First-principles data

Calculations on NiBaNaH3 [P63/mmc] with hybrid DFT (HSE06) yield a theoretical energy gap of 2.0 eV.

With DFT (r2SCAN), we obtain for Rh3Re2Li [P-6m2] a theoretical energy gap of 0.0 eV.

Calculations on Ga2Mg2O5 [C2/m] with DFT (r2SCAN) yield a theoretical energy gap of 3.0 eV.

Experiment gives CaCl2 (Pnnm) a band gap of 10.5 eV (single crystal, XPS and quantum yield). Calculations on cotunnite-type calcium chloride [Pnma] with r2SCAN+rVV10 yield a theoretical energy gap of 5.6 eV.

Measurements on MgLiP (F-43m) find a band gap of 2.3 eV (cubic MgAgAs type (C1b, half-Heusler), powder, 300 K, UV-Vis diffuse reflectance). Calculations on alpha-MgLiP with r2SCAN+rVV10 yield a theoretical energy gap of 1.9 eV.

With DFT (r2SCAN), we obtain for ordered Cs0.5Rb0.5BF4 [R-3m] a theoretical energy gap of 8.7 eV.

With DFT (LDA), we obtain for AlZnY [P-3m1] a theoretical energy gap of 0.0 eV.

Calculations on AgLi2Ge [R-3m] with r2SCAN+rVV10 yield a theoretical energy gap of 0.0 eV.